DFT results

Compound  Symmetry  System  measured  Theory  Cell volume per atom [Å³ per atom]
LaBN2  R-3m, No. 166  biaxially strained by -2.25% in the (10-10) plane  unstrained LaBN2 (P-1): volume = 12.64 Å³/atom (diffraction)  r2SCAN  16.3
MgZr3P  Pm-3m  -  -  LDA  22.6
Au2InBi2Sb  P-4m2, No. 115  -  -  r2SCAN+SOC  27.2
HfNb2TaN4  P3m1  -  -  HSE12+SOC  10.7
Zr2MoB6  P6/mmm, No. 191  -  -  r2SCAN  9.7
Ti2Nb5  R-3m  -  -  MACE-MPA-0 (machine-learned potential)  17.9
ScAl4As5  I-4  -  -  GFN1-xTB (tight binding)  20.8
LaWN2  P4/mmm, No. 123  -  -  LDA  13.8
Y2N  R-3m, No. 166  -  -  rVV10  21.1
PtGe2  Pnnm, No. 58  -  volume = 17.39 Å³/atom (diffraction)  HISS  17.3
Ta5NbC3  Cm, No. 8  -  -  r2SCAN  13.8
CdHg3Te4  Pmm2  -  -  PBE0  35.2
Hf2Sn2O  P4/mmm, No. 123  -  -  AM05  19.0
AgAlS2  P3m1, No. 156  biaxially strained by -0.75% in the (11-20) plane  unstrained AgAlS2 (P3m1): volume = 18.14 Å³/atom (diffraction)  LDA  17.4
Mo2Ag2Cu  I4mm  at 4 GPa  -  r2SCAN  14.9
Au2SnGeAs2  P1  -  -  PBEsol  22.8
BaSr5SSe3Te2  Cm, No. 8  [100] axis strained uniaxially by -1.6%  -  SOGGA  31.6
ordered In0.75Ga0.25P0.5Sb0.5  Pmm2, No. 25  -  -  HISS+SOC  28.0
TaW2Ti  Imm2, No. 44  -  -  r2SCAN  16.5
ordered BaGe1.5Si0.5  P-6m2, No. 187  -  -  HSE06  27.4
Pb2SrS3  Immm, No. 71  -  -  HSE06  26.9
TiNb3C4  Pm-3m, No. 221  -  -  HSE06  10.8
V4Pt  R-3m  -  -  MS1  13.4
Na2Ga2OSe3  C2, No. 5  -  -  r2SCAN  22.3
Nd2W2O9  P-1, No. 2  -  Nd2W2O9 (P21/c): volume = 12.76 Å³/atom (290 K, diffraction)  MACE-MPA-0+D3(BJ) (machine-learned potential)  13.4
Al2Te3  Cm, No. 8  -  -  r2SCAN  32.7
MgHg3S4  P-43m  -  -  rSCAN  25.1
NbMoGe2Si2  Amm2, No. 38  -  -  AM05  14.6
BaPdSiGe2  I4mm, No. 107  -  -  MS0  20.7
Cd2MnI5Cl  Cm, No. 8  -  -  LDA  29.9
Al2Se2Te  I41md, No. 109  -  -  r2SCAN  28.9
Ba3CdO4  Cmmm, No. 65  -  -  PBEsol+D3  18.6